| Formula | Symmetry | System | Theory | Remark | Result | observed |
|---|---|---|---|---|---|---|
| TiCrBr₅Cl | - | free-standing 2D crystal | PBEsol | doubtful: the cell and its end members may not have kept one structure | enthalpy of mixing from the two-dimensional end members TiCrCl₆ and TiCrBr₆ of the same structure type 0.807 meV atom⁻¹ | - |
| Pb6SSe3Te2 | P3m1 | - | PBE0 | - | calculated width of the largest electronic gap close to E_F 1.523 eV; calculated energy of the lowest unoccupied state relative to the highest occupied state 1.523 eV | - |
| Ba₃ZnP₂S(110) surface | P4/mmm | 13.2 Å film | HSE06@PBE | - | calculated smallest valence-to-conduction band gap at the same k-point 1.091 eV | - |
| MoReSn₂S₈ | Pmm2 | neutral sulfur interstitial (Sᵢ), 24-atom cell | rev-vdW-DF2 | - | max. displacement of host atoms 2.651 Å | - |
| GeSi₇ | Pm | neutral germanium antisite on the silicon site (Ge_Si) (site 1 of 7), 32-atom cell, Ge-rich | r2SCAN | - | E_form 0.05 eV | - |
| MoP | P-6m2 | (11-20) surface, 9.7 Å film | r2SCAN | - | density of states within about 0.2 eV of the Fermi energy 0.822 states/eV per atom | - |
| BaSrZr₂O₆ | P4/mmm | - | PBEsol | doubtful | volume 14.3 Å3/atom | - |
| TiN(001) surface | - | 8.4 Å film | PW91 | - | density of states within about 0.2 eV of the Fermi energy 0.524 states/eV per atom | - |
| CdHgTe₂(110) surface | Pmc2₁ | 4.0 Å film | r2SCAN | - | mean nearest-neighbour (NN) spacing 2.772 Å; vertical distance between the film's topmost and bottommost nuclei 2.109 Å; separation of the closest pair of atoms 2.770 Å | - |
| Ta₂WMo | C2/m | bismuth replacing tungsten (Bi_W), 12.5% Bi | vdW-DF | - | density of states within about 0.4 eV of the Fermi energy 0.711 states/eV per atom | - |
| Cd₂HgZn₂S₅ | R3m | silver replacing zinc (Ag_Zn) (site 2 of 2), 1 in 8 | PBEsol | - | substitutional energy 2.08 eV | - |
| AlCu | R3̄m | neutral copper antisite on the aluminum site (Cu_Al), 32-atom cell, Cu-rich | r2SCAN | doubtful: it includes the strain energy of another functional's geometry | E_form -0.07 eV | - |
| MgCdHgZnTe₄ | I4̄ | - | LDA | - | ΔH_f -0.42 eV atom⁻¹ | - |
| MgAl(001) surface | Fd3̄m | 8.5 Å film | PBEsol | - | surface energy 0.92 J m⁻² | - |
| FeI₂ | P3̄m1 | - | rev-vdW-DF2 | - | unit-cell edge length a 3.959 Å; c-axis lattice parameter 6.625 Å | a = 4.04, c = 6.74 Å (CdI2 type) |
| FeSi-type AuBe | - | - | SevenNet-l3i5 (machine-learned potential) | - | volume 13.2 Å3/atom | volume = 12.71 Å³/atom (diffraction) |